First-principles data

| Formula | Space group | System | experimental value | Functional | Remark | Highest phonon wavenumber at q = 0 (without LO–TO splitting) [cm^-1] |
|---|---|---|---|---|---|---|
| ordered GaSe0.5S0.5 | P3m1, #156 | +1.5% uniaxial strain along [1-100], other dimensions held | unstrained GaSe0.5S0.5 (alloy, layered hexagonal, P63/mmc): highest zone-centre phonon 340 cm⁻¹ (Raman spectroscopy) | r²SCAN+D3(BJ) | without LO-TO splitting | 338 |